- ScZrZn3 (space group Cmcm): r²SCAN+D3(BJ)-ATM volume 17.6 Å³ per atom
- rhombohedral SnSb2Te4 (space group No. 166), P substituting for Sb, substituted fraction x = 1/8: PBEsol (remark: doubtful: it includes the strain energy of another functional's geometry) substitution energy 0.94 eV
- VPt4 (space group I4/m), (110) surface, 8.7 Å film: MEAM (force field) surface energy 2.79 J/m²
- trigonal V3MnGa2C2 (space group No. 156), Ti substituting for Mn, substituted fraction x = 1/4: PBEsol substitution energy -1.25 eV
- alpha-quartz germania (space group No. 152), vanadium substituting for Ge, substituted fraction x = 1/9: vdW-DF-cx (remark: doubtful: it includes the strain energy of another functional's geometry) substitution energy -1.65 eV
- rhombohedral Th2Fe17H3 (space group No. 166), Hf substituting for Th, substituted fraction x = 1/4: PBEsol density of states within about 0.4 eV of the Fermi level 1.228 states/eV per atom, spin polarisation near the Fermi level 1.43 %, net spin moment of the cell 50.62 μB, largest spin moment on one atom 2.247 μB
- monoclinic Mg3S2Se (space group No. 9), neutral vacant S site (site 1 of 2), vs. pure elements, 72 atoms/cell: MACE-MPA-0 (machine-learned potential) formation energy 4.60 eV
- tetragonal Ti3NbRu4 (110) surface (space group No. 123), slab thickness = 10.8 Å: GAM density of states within about 0.2 eV of the Fermi level 0.709 states/eV per atom
- tetragonal sodium zinc antimonide (space group No. 129), neutral vacant Na site, 24-atom supercell at -1.5% (001) epitaxial strain: PBEsol density of states within about 0.4 eV of the Fermi level 0.178 states/eV per atom
- monoclinic RuInO4 (space group No. 13): PBEsol (remark: not the ground state) calculated band gap 0.00 eV
- Ti4Rh2Pt2CuAg3Al4 (space group I-42m): r²SCAN+SOC formation energy -0.60 eV per atom
- hexagonal Ti5Si3O (space group No. 193): MACE-MPA-0 (machine-learned potential) elastic constant C44 71.86 GPa, Poisson's ratio (Hill average) 0.285
- tetragonal Sn4BiTe5 (space group No. 87), Se substituting for Te (next to 1 Bi and 5 Sn), substituted fraction x = 1/15: PBEsol substitution energy -0.22 eV
- tetragonal lithium indium selenide (space group No. 141): r²SCANh calculated widest gap near the Fermi level 1.283 eV, calculated gap between filled and empty levels 1.283 eV [experiment: LiInSe2 (Pna21): band gap 2.86 eV]
- triclinic SrCaIn2Al2TeSe7 (space group No. 1): r2SCAN energy of mixing from SrCaIn2Al2Te8 and SrCaIn2Al2Se8 in the P422 structure 7.932 meV/atom
- MgCd3PdPtCu6 (space group R3m): BEEF-vdW (remark: doubtful: it includes the strain energy of another functional's geometry) energy of mixing from Mg4PdPtCu6 and Cd4PdPtCu6 in the R-3m structure -12.87 meV/atom
- BeZnS2 (space group Pmn21): PBEsol bulk modulus 87 GPa
- Cd2Zn4STe5 (space group P1): evGW0@PBEsol calculated widest gap near the Fermi level 1.695 eV, calculated gap between filled and empty levels 1.695 eV
- orthorhombic YSc2InN4 (space group No. 65), Cd substituting for In, substituted fraction x = 1/6: r²SCAN+D3(BJ) substitution energy 1.96 eV
- Hf2Zr2C3 (space group P-1), (001) surface, 16.8 Å film: MACE-MPA-0 (machine-learned potential) surface energy 1.79 J/m²
- hexagonal HfTiPd4Al2 (11-20) surface (space group No. 187), slab thickness = 8.4 Å: PBEsol density of states within about 0.2 eV of the Fermi level 0.768 states/eV per atom
- tetragonal GdNi4As2 (100) surface (space group No. 136), slab thickness = 7.2 Å: PBEsol density of states within about 0.2 eV of the Fermi level 1.090 states/eV per atom, spin polarisation near the Fermi level -4.97 %, largest spin moment on one atom 6.984 μB
- TiVAs (space group P4/nmm), (100) surface, 8.9 Å film: r²SCAN+D3(BJ)+SOC work function 3.98 eV
- VPt (space group P4/mmm): PET-OMat-S (machine-learned potential) volume 14.3 Å³ per atom [experiment: volume 14.08 Å³/atom (diffraction)]
- monoclinic As2Se3 (space group P21/c), Bi substituting for Se (site 2 of 3), 1 in 24: r²SCAN+D3(BJ) calculated widest gap near the Fermi level 0.705 eV, calculated gap between filled and empty levels 0.705 eV [experiment: undoped As2Se3 (P21/c): band gap 1.8 eV]
- tetragonal hafnium germanate (100) surface (space group No. 113), slab thickness = 6.9 Å: r2SCAN ionization potential 7.90 eV
- Heusler FeCo2Ga: r²SCAN+SOC density of states within about 0.4 eV of the Fermi level 0.463 states/eV per atom, largest spin moment on one atom 2.923 μB, largest orbital moment on one atom, in size 0.041 μB
- trigonal HgZn3Se2Te2 (space group No. 156), In substituting for Zn (next to 4 Se), substituted fraction x = 1/12: r2SCAN lattice constant a 4.286 Å, lattice constant c 14.04 Å, mean distance from the doped site to its 4 nearest neighbours 2.748 Å, change in volume per atom 2.530 %
- triclinic SnGe4CSi2 (space group No. 1): revTPSS (remark: doubtful: it includes the strain energy of another functional's geometry) energy of mixing from SnGe5Si2 and SnC5Si2 in the I-4 structure 53.86 meV/atom
- Y3NbRu4 (space group P4/mmm): PET-OMat-S (machine-learned potential) formation energy -0.29 eV per atom
- B2 TiRu (space group No. 221), Be substituting for Ru, substituted fraction x = 1/16: vdW-DF3-opt1 (remark: doubtful: it includes the strain energy of another functional's geometry) substitution energy 1.53 eV
- trigonal Ta2CrC3 (space group No. 164), neutral Cr on the Ta site (site 1 of 3), 48-atom simulation cell: OFR2 density of states within about 0.4 eV of the Fermi level 0.382 states/eV per atom, spin polarisation near the Fermi level 24.54 %, net spin moment of the cell 20.13 μB, largest spin moment on one atom 2.368 μB